First-principles data

[PBEsol] In5AlP6 [Pmm2], Hg substituting for In (site 2 of 3), 1 in 10: theoretical largest spacing between adjacent energy levels near the Fermi level = 0.607 eV, theoretical energy gap between occupied and unoccupied states = 0.000 eV
[DD-r2SCANH] In2Al4P5Sb [Cm]: theoretical largest spacing between adjacent energy levels near the Fermi level = 1.162 eV, theoretical energy gap between occupied and unoccupied states = 1.162 eV
[vdW-DF-cx] LiScTi2O6 [Pmc21]: theoretical largest spacing between adjacent energy levels near the Fermi level = 3.307 eV, theoretical energy gap between occupied and unoccupied states = 3.307 eV
[HSE06] NiCr2TiO6 [R3], neutral O vacancy (site 2 of 2), 40-atom cell (remark: doubtful: the run may have ended in a false, metastable or unconverged electronic or spin state): theoretical largest spacing between adjacent energy levels near the Fermi level = 1.172 eV, theoretical energy gap between occupied and unoccupied states = 0.816 eV, cell spin magnetic moment = 18 Bohr magnetons, max. atomic spin moment ms = 3.053 Bohr magnetons
[LDA] Na2H6PtO6 [P-3, trigonal]: theoretical largest spacing between adjacent energy levels near the Fermi level = 2.510 eV, theoretical energy gap between occupied and unoccupied states = 2.510 eV
[HSE06] Hg2Zn4SeTe5 [Cm, monoclinic], neutral vacant Zn site (Va_Zn) (site 3 of 4), 36-atom host supercell: theoretical largest spacing between adjacent energy levels near the Fermi level = 1.167 eV, theoretical energy gap between occupied and unoccupied states = 0.000 eV
[r2SCAN] La2CN3Cl [Cmmm], Se substituting for Cl, 1 in 4 (remark: doubtful: the cells may be in different spin or electronic states, so their differences needn't come from the stated change): theoretical largest spacing between adjacent energy levels near the Fermi level = 1.849 eV, theoretical energy gap between occupied and unoccupied states = 0.000 eV
[MVS] In3Al2P5 [Cm, monoclinic], neutral antisite Al on the In sublattice (Al_In) (site 2 of 3), 30-atom host supercell: theoretical largest spacing between adjacent energy levels near the Fermi level = 2.143 eV, theoretical energy gap between occupied and unoccupied states = 2.143 eV; vs observed: In3Al2P5 (alloy, P63mc): band gap 2.23 eV (nanostructure, 300 K, photoluminescence)
[HISS] Pt3SeS5, Pt-site Sb (Sb_Pt) (next to 6 S) in a sheet, sublattice concentration 1/9: theoretical largest spacing between adjacent energy levels near the Fermi level = 2.034 eV, theoretical energy gap between occupied and unoccupied states = 0.715 eV, cell spin magnetic moment = 1 Bohr magnetons, max. atomic spin moment ms = 0.122 Bohr magnetons
[DD-r2SCANH] PtS2 [Fd-3m], neutral Pt vacancy, 24-atom cell (remark: doubtful: the cell, or its vacuum, may be too small for this result): theoretical largest spacing between adjacent energy levels near the Fermi level = 0.791 eV, theoretical energy gap between occupied and unoccupied states = 0.791 eV; vs observed: undoped PtS2 (P-3m1): band gap 0.95 eV
[DD-RSH-CAM] Ba4B2N4O [Cmce, orthorhombic], B-site Ga (Ga_B), sublattice concentration 1/8: theoretical largest spacing between adjacent energy levels near the Fermi level = 4.515 eV, theoretical energy gap between occupied and unoccupied states = 4.515 eV
[r2SCANh] Cs2WO2F4 [C2/m], N substituting for O, 1 in 8: theoretical largest spacing between adjacent energy levels near the Fermi level = 2.326 eV, theoretical energy gap between occupied and unoccupied states = 2.326 eV, cell spin magnetic moment = 1 Bohr magnetons, max. atomic spin moment ms = 0.682 Bohr magnetons
[TASK] InAl6P7 [I-4m2, tetragonal]: theoretical largest spacing between adjacent energy levels near the Fermi level = 2.357 eV, theoretical energy gap between occupied and unoccupied states = 2.357 eV
[PBE0-1/3] KEuPdO3 [C2/m], Sr substituting for Eu, 1 in 6: theoretical largest spacing between adjacent energy levels near the Fermi level = 1.860 eV, theoretical energy gap between occupied and unoccupied states = 1.294 eV, cell spin magnetic moment = 29 Bohr magnetons, max. atomic spin moment ms = 5.966 Bohr magnetons
[SCAN0] zinc-blende ZnO, Zn-site Pb (Pb_Zn), sublattice concentration 1/16: theoretical largest spacing between adjacent energy levels near the Fermi level = 3.165 eV, theoretical energy gap between occupied and unoccupied states = 3.165 eV; vs observed: undoped ZnO (zinc blende, F-43m): band gap 3.27 eV
[PBEsol] Na3Ca2TaO6 [Fddd, orthorhombic]: theoretical largest spacing between adjacent energy levels near the Fermi level = 4.286 eV, theoretical energy gap between occupied and unoccupied states = 4.286 eV
[GW (G₀W₀@r2SCAN)] alpha-NiMoO4 [C2/m, monoclinic], Ni-site Mn (Mn_Ni) (site 1 of 2), sublattice concentration 1/4: theoretical largest spacing between adjacent energy levels near the Fermi level = 2.371 eV, theoretical energy gap between occupied and unoccupied states = 2.371 eV; vs observed: undoped NiMoO4 (C2/m): band gap 2.2 eV
[HSE06] Chevrel-phase Mo3Te4: theoretical largest spacing between adjacent energy levels near the Fermi level = 1.026 eV; vs observed: band gap 0 eV (hR15, a metal, no gap)
[HISS+SOC] Ge5Si [R32, rhombohedral], Si-site C (C_Si), sublattice concentration 1/8: theoretical largest spacing between adjacent energy levels near the Fermi level = 0.718 eV, theoretical energy gap between occupied and unoccupied states = 0.718 eV
[PBEsol] Li3ClI2 [Imm2, orthorhombic], I-site Se (Se_I), sublattice concentration 1/10: theoretical largest spacing between adjacent energy levels near the Fermi level = 3.136 eV, theoretical energy gap between occupied and unoccupied states = 0.469 eV
[HSE06] Pb5S4Te [Immm, orthorhombic], neutral vacant S site (Va_S) (site 2 of 2), 30-atom host supercell: theoretical largest spacing between adjacent energy levels near the Fermi level = 0.410 eV, theoretical energy gap between occupied and unoccupied states = 0.410 eV
[PBE0+SOC] Pb3CdSn2S6 [P-1, triclinic] (remark: doubtful: the k-points may have missed a band edge, or a crossing of bands): theoretical largest spacing between adjacent energy levels near the Fermi level = 1.092 eV, theoretical energy gap between occupied and unoccupied states = 1.092 eV
[HISS] M-type GdTaO4 [C2/c], Lu substituting for Ta, 1 in 4: theoretical largest spacing between adjacent energy levels near the Fermi level = 3.573 eV, theoretical energy gap between occupied and unoccupied states = 2.759 eV, cell spin magnetic moment = 26 Bohr magnetons, max. atomic spin moment ms = 6.943 Bohr magnetons
[HSE06] MgNi4O8 [R-3m, rhombohedral], O-site Cl (Cl_O) (3-fold site), sublattice concentration 1/16 (remark: not the ground state): theoretical largest spacing between adjacent energy levels near the Fermi level = 0.547 eV, theoretical energy gap between occupied and unoccupied states = 0.000 eV, cell spin magnetic moment = 5 Bohr magnetons, max. atomic spin moment ms = 1.719 Bohr magnetons
[PBEsol0] CsB2TaO6 [Pmn2_1, orthorhombic], Ta-site Hf (Hf_Ta), sublattice concentration 1/4: theoretical largest spacing between adjacent energy levels near the Fermi level = 3.424 eV, theoretical energy gap between occupied and unoccupied states = 2.712 eV, cell spin magnetic moment = 1 Bohr magnetons, max. atomic spin moment ms = 0.815 Bohr magnetons
[r2SCAN+D3(BJ)] BiSbTe3 [Pmn2_1, orthorhombic]: theoretical largest spacing between adjacent energy levels near the Fermi level = 0.658 eV, theoretical energy gap between occupied and unoccupied states = 0.658 eV
[PBEsol] Al2CO [P-4m2, tetragonal], neutral vacant O site (Va_O), 32-atom host supercell: theoretical largest spacing between adjacent energy levels near the Fermi level = 0.966 eV, theoretical energy gap between occupied and unoccupied states = 0.966 eV
[LDA] rhombohedral Bi2Se3 [R-3m], Ga substituting for Bi, 1 in 14: theoretical largest spacing between adjacent energy levels near the Fermi level = 0.563 eV, theoretical energy gap between occupied and unoccupied states = 0.563 eV; vs observed: undoped Bi2Se3 (tetradymite, R-3m): band gap 0.27 eV (298 K)
[HSE06] Ga3Al2Sb5 [C2, monoclinic]: theoretical largest spacing between adjacent energy levels near the Fermi level = 1.395 eV, theoretical energy gap between occupied and unoccupied states = 1.395 eV; vs observed: Al0.4Ga0.6Sb (alloy, F-43m): band gap 1.16 eV (300 K, cast ingot, p-type 8.6e17 to 2.8e18 cm-3, optical)
[HSE06] InP, In-site Ir (Ir_In), sublattice concentration 1/16: theoretical largest spacing between adjacent energy levels near the Fermi level = 0.281 eV, theoretical energy gap between occupied and unoccupied states = 0.000 eV, max. atomic spin moment ms = 0.879 Bohr magnetons; vs observed: undoped InP (sphalerite, F-43m): band gap 1.35 eV (at Γ)
[HSE06] LaTaO4 [Cmc2_1, orthorhombic], Ta-site Cu (Cu_Ta), sublattice concentration 1/4: theoretical largest spacing between adjacent energy levels near the Fermi level = 3.265 eV, theoretical energy gap between occupied and unoccupied states = 1.276 eV
[HSE06] RbNbCl6 [R-3m]: theoretical largest spacing between adjacent energy levels near the Fermi level = 3.264 eV, theoretical energy gap between occupied and unoccupied states = 3.264 eV